{"formula": "NpRhCsS₃", "sg": "P2₁/m", "xc": "r²SCAN+rVV10", "cell volume per atom [Å³ per atom]": 27.6}
{"formula": "TiAgLiF₆", "sg": "P3̄1c", "xc": "r2SCAN meta-GGA", "cell volume per atom [Å³ per atom]": 13.2}
{"formula": "Ru₅Ta₂ScB₂", "sg": "Cmmm", "xc": "r2SCAN meta-GGA", "cell volume per atom [Å³ per atom]": 13.4}
{"formula": "TlRb₄F₅", "sg": "I4", "xc": "r2SCAN meta-GGA", "cell volume per atom [Å³ per atom]": 22.2}
{"formula": "PaTlK₂Se₄", "sg": "P2/m", "xc": "r²SCAN+rVV10", "cell volume per atom [Å³ per atom]": 31.3}
{"formula": "AlV₃Nb₂", "sg": "P6₃/mmc", "xc": "r2SCAN meta-GGA", "cell volume per atom [Å³ per atom]": 15.2}
{"formula": "VCoSe₄", "sg": "Pmn2₁", "xc": "r²SCAN+rVV10", "cell volume per atom [Å³ per atom]": 19.4}
{"formula": "RhRuNi", "sg": "Imm2", "xc": "r2SCAN meta-GGA", "cell volume per atom [Å³ per atom]": 12.6}
{"formula": "HoPt", "sg": "Pnma", "xc": "r2SCAN meta-GGA", "cell volume per atom [Å³ per atom]": 21.5}
{"formula": "ordered Hf₀.₅Ti₀.₅RhBi", "sg": "Pm", "xc": "r2SCAN meta-GGA", "cell volume per atom [Å³ per atom]": 20.9}
{"formula": "PaTlRb₂Br₈", "sg": "P2/m", "xc": "r²SCAN+rVV10", "cell volume per atom [Å³ per atom]": 41.9}
{"formula": "Pd₂SbTe₂", "sg": "P6₃/mmc", "xc": "r²SCAN+rVV10", "cell volume per atom [Å³ per atom]": 22.9}
{"formula": "CeBr₃Cl", "sg": "C2/m", "xc": "r²SCAN+rVV10", "cell volume per atom [Å³ per atom]": 32.6}
{"formula": "U₃CdRb₂S₈", "sg": "R3m", "xc": "r²SCAN+rVV10", "cell volume per atom [Å³ per atom]": 32.0}
{"formula": "C₃H₁₁AlOSi", "sg": "C2/c", "xc": "r²SCAN+rVV10", "cell volume per atom [Å³ per atom]": 10.1, "experimental value": "volume 10.78 Å³/atom (diffraction)"}
{"formula": "Ga₃Cu₂NiZrHf₂", "sg": "Amm2", "xc": "r2SCAN meta-GGA", "cell volume per atom [Å³ per atom]": 15.7}